Pd4CuH2 in I4/m
functional: r2SCAN
volume per atom: 11.3 Å3/atom

CsRbZn2MnTe4 in Ima2
functional: r²SCAN+rVV10
density ρ: 5.02 g/cc
E_compound − E_competing phases: 18 meV per atom
cohesive energy per atom: 2.90 eV atom⁻¹

chalcopyrite copper indium telluride
functional: r²SCAN+rVV10
volume per atom: 29.8 Å3/atom
experiment: volume = 29.33 Å³/atom (diffraction)

Sb2Br5Cl in P1, (20-1) surface
functional: r²SCAN+rVV10
specific surface energy: 0.11 J m⁻²

KLaCu2B2S6 in P1
functional: HSE06
volume per atom: 22.5 Å3/atom

Ba3ScN3 in C2/m
functional: r2SCAN
net magnetization: 0.00 μB per atom

B3As2P in I-4m2
functional: HSE06
volume per atom: 12.9 Å3/atom

ZnGaNbWMoO8 in Cc
functional: r2SCAN
net magnetization: 0.00 μB per atom

Tl5TiF9 in Pmc21, (110) surface plane
functional: r2SCAN
specific surface energy: 0.17 J m⁻²

Na2PdH4 in P4/mmm
functional: r²SCAN+rVV10
B_0: 27 GPa

InGaTeSe in R3m
functional: r²SCAN+rVV10
density ρ: 5.41 g/cc
E_compound − E_competing phases: 29 meV per atom
cohesive energy per atom: 3.23 eV atom⁻¹

Li3MgGeP3 in Cc, (010) surface plane
functional: r2SCAN
specific surface energy: 0.71 J m⁻²

Sr4HgSi in I4mm
functional: r2SCAN
shear modulus: 11 GPa
Young's modulus of elasticity: 28 GPa

ZnGa2SiN4 in Pmn21, temperature: 300
functional: r2SCAN
r2SCAN Boltzmann-transport lattice thermal conductivity κ_l along the best-conducting direction at 300 K: 74.42 W/m·K
Tr(κ_L)/3 of the isotopically pure material at 300 K (BTE, r2SCAN functional): 75.65 W/m·K
four-phonon contribution to the total scattering rate of heat-carrying phonons at 300 K (BTE, r2SCAN): 3.0 %
Λ_50 at 300 K (phonon BTE, r2SCAN): 650.7 nm
phononic thermal conductivity κ_ph parallel to the crystallographic a axis at 300 K from the BTE at the r2SCAN level: 72.02 W/m·K
BTE-calculated b-direction phonon thermal conductivity κ_ph at 300 K in r2SCAN: 67.02 W/m·K

Co3Ni2 in R-3m
functional: r2SCAN
density ρ: 9.17 g/cc
E_compound − E_competing phases: 31 meV per atom
cohesive energy per atom: 4.69 eV atom⁻¹
N(E_F): 0.89 per eV per atom

MgBeS2 in I-42d, temperature: 300
functional: r²SCAN+rVV10
r2SCAN Boltzmann-transport lattice thermal conductivity κ_l along the best-conducting direction at 300 K: 25.51 W/m·K
Tr(κ_L)/3 of the isotopically pure material at 300 K (BTE, r2SCAN functional): 25.00 W/m·K
four-phonon contribution to the total scattering rate of heat-carrying phonons at 300 K (BTE, r2SCAN): 5.7 %
Λ_50 at 300 K (phonon BTE, r2SCAN): 94.7 nm
phononic thermal conductivity κ_ph parallel to the crystallographic a axis at 300 K from the BTE at the r2SCAN level: 25.51 W/m·K
BTE-calculated b-direction phonon thermal conductivity κ_ph at 300 K in r2SCAN: 25.51 W/m·K

Fe3Ni in P4/mmm, (101) surface plane
functional: r2SCAN
specific surface energy: 2.40 J m⁻²

magnesium antimonate (MgSb2O6) in P42/mnm
functional: HSE06
calculated E_g (direct): 3.20 eV
calculated E_g^SOC: 3.21 eV
experiment: optical gap = 4.3 eV (powder, optical), band gap = 4.05 eV (powder, UV-vis diffuse reflectance)

nickel gallate (NiGa2O4) in Imma, (211) surface plane
functional: r²SCAN+U
specific surface energy: 1.68 J m⁻²

ZnMn3Al8O16 in P-4m2, temperature: 300
functional: Boltzmann equation in r²SCAN+U
remark: without scattering by spins
average lattice thermal conductivity at 300 K from the Boltzmann transport equation with r2SCAN+U: 18.27 W/m·K
lattice thermal conductivity along the least conductive direction at 300 K (r2SCAN+U): 18.1 W/m·K
ratio of maximum to minimum directional lattice thermal conductivity at 300 K from the Boltzmann transport equation with r2SCAN+U: 1.02

TiZnSb2 in I-42d, gap: own, wavelength: 589, thickness: 500
functional: r2SCAN
calculated blueshift of the optical absorption onset from the electronic band gap: 0.37 eV
index of refraction n for 589 nm light: 4.48
birefringence Δn at 589 nm: 0.099

DySBr in Pmmn, (001) surface plane
functional: r²SCAN+rVV10
specific surface energy: 0.11 J m⁻²

AgAlSi2As4 in I-4, temperature: 600, bands: hse06, carriers: electrons, doping: 19
functional: phonons at Γ and the response to a field (r²SCAN)
relative permittivity ε_r (static, AMSET input): 13.7
effective polar phonon frequency in energy units: 41 meV

ThAsH in I41md, temperature: 300
functional: Boltzmann equation in PET-MAD, on a structure that the potential relaxed and DFT didn't
relative coherence contribution to the lattice thermal conductivity at 300 K (BTE, machine-learned potential): 0.59 %
four-phonon scattering fraction for heat-carrying phonons at 300 K (BTE, MLIP): 5.8 %
phonon MFP at 50% of cumulative κ_L at 300 K from the Boltzmann transport equation with an MLIP: 67.3 nm
lattice thermal conductivity along the a axis at 300 K from the Boltzmann transport equation with a machine learning interatomic potential: 13.87 W/m·K
κ_L along b at 300 K (BTE, MLIP): 13.87 W/m·K
c-axis phonon thermal conductivity κ_ph at T = 300 K (Boltzmann transport equation, MLFF): 10.70 W/m·K

KPrSnTe3 in P3m1, (01-12) surface plane
functional: r²SCAN+rVV10
specific surface energy: 0.39 J m⁻²

MgTiVO4 in P4122
functional: r²SCAN+U
highest magnetic moment on any atom: 2.04 μB
μ_0M: 0.00 T
energetic preference for ferromagnetism over the lowest-lying alternative ordering: -101 meV per magnetic atom

Mo2O3 in R-3c, (11-23) surface
functional: r2SCAN
vacuum work function: 3.63 eV

cubic GeTe in Fm-3m
functional: HSEsol
high-frequency relative permittivity: 74.77
minimum optical phonon frequency at q = 0: -118 cm^-1
highest Γ-point phonon frequency including LO–TO splitting: 124 cm^-1
experiment: GeTe (R3m): electronic permittivity = 36 (295 K)

Cs2SnCl4 in I4/mmm
functional: r²SCAN+rVV10
B_0: 21 GPa

Mg2InGa4 in Imm2
functional: r2SCAN
hyperbolic bandwidth: 0.00 eV
chroma C*: 1
L* colour parameter: 88
a*: -1
b*: -1
lowest principal plasma energy: 3.47 eV

K2AgAlAs2 in Cmce
functional: HSE06
volume per atom: 25.4 Å3/atom

ScHf4C5 in I4/m
functional: r2SCAN
calculated energy gap: 0.00 eV